Simulation summary

r²SCAN+rVV10 run on K2PdF6 in P-3m1 finished: E_f = -2.37 eV/atom; vs experiment: formation enthalpy -2040 kJ/mol (at 298 K, by solution calorimetry)
r²SCAN+rVV10 run on PbSnMo2S6 in P2 finished: E_f = -0.80 eV/atom
r2SCAN run on Li2MnF4 in P1 finished: E_f = -3.00 eV/atom
HSE06 run on Li2BeP4O12 in I-4 finished: E_f = -2.36 eV/atom